Simulation summary

Formula  Space group  Theory  Result  experiment
inverse spinel diiron nickel tetraoxide  Imma, orthorhombic  BEEF-vdW  V/N 10.6 A^3/atom  -
wurtzite BeO  P63mc  RPBE  bulk modulus 199 GPa  bulk modulus = 249 GPa (wurtzite (B4), 300 K, ultrasonic)